[PBEsol] Fe2Co3Ni3 (P4mm): density of states within about 0.2 eV of the Fermi energy = 0.812 states/eV per atom, spin polarization around the Fermi energy = -52.79 %, largest single-site spin moment (m_max) = 2.690 Bohr magnetons
[r2SCAN] Hf2Ti2VN5 (C2/m), ε_biax = +2% in the (001) plane, all other strains zero: mean nearest-neighbour distance = 2.099 Å, minimum distance from Hf to its nearest neighbors = 2.122 Å, distance from Hf to its farthest first-shell neighbor = 2.294 Å
[RPBE] ordered In0.5Ga0.5Bi (R-3m): density of states within about 0.2 eV of the Fermi energy = 0.610 states/eV per atom, average electron speed at the Fermi level = 9.344 10⁵ m/s
[PBEsol] ordered Sn0.0625Ge0.9375 (P3m1): E_f = 0.03 eV/atom
[r2SCAN] LaScAl2O6 (I-42m), external pressure of 1.5 GPa: volume per atom = 10.1 Å3/atom
[PBE] ordered Ba0.5Sr0.5HfO3 (Fm-3m) (remark: doubtful): hole effective mass (harmonic mean over directions) = 1.261 m_e
[MACE-MPA-0+D3(BJ) (machine-learned potential)] MnSe (I-4m2) (remark: doubtful): volume per atom = 25.3 Å3/atom [lab value: MnSe (P63mc): volume = 24.70 Å³/atom (diffraction)]
[LDA] SrAl2HfO6 (P4/mmm): E_f = -3.48 eV/atom
[PBE+D3(BJ)] ordered Mg0.5Zn0.5Br2 (P2/m), using the MgZnCl4 cell parameters: lowest zone-center optical phonon frequency (negative if imaginary) = 82.80 cm⁻¹, average ε∞ = 4.502, polarization-averaged long-wavelength refractive index = 2.122
[r2SCAN] ordered Zn2Ge0.5Si0.5O4 (I-4) (remark: without LO-TO splitting): ω_max(Γ) = 899 cm⁻¹
[r2SCAN] FePtPd (P3m1) (remark: not the ground state): density of states within about 0.2 eV of the Fermi energy = 0.679 states/eV per atom, average electron speed at the Fermi level = 5.049 10⁵ m/s, spin polarization around the Fermi energy = -54.10 %, largest single-site spin moment (m_max) = 3.266 Bohr magnetons
[PBE] Hf2Mo (P-3m1), external pressure of 1 GPa: volume per atom = 20.3 Å3/atom
[PBE] Rb3TiF7 (P4/mbm), +1% biaxial strain in the (001) plane: strain energy = 0.046 meV per atom, mean in-plane stress (negative in compression) = 0.300 GPa
[r2SCAN] V2H (I4_1/amd), -1% biaxial strain parallel to (001): density of states within about 0.4 eV of the Fermi energy = 0.652 states/eV per atom, mean in-plane stress (negative in compression) = -3.983 GPa
[MACE-MPA-0+D3(BJ) (machine-learned potential)] ScLuAl2O6 (I-42m): E_f = -3.44 eV/atom
[GFN1-xTB (tight binding)] InGa2N3 (I-4m2): volume per atom = 14.2 Å3/atom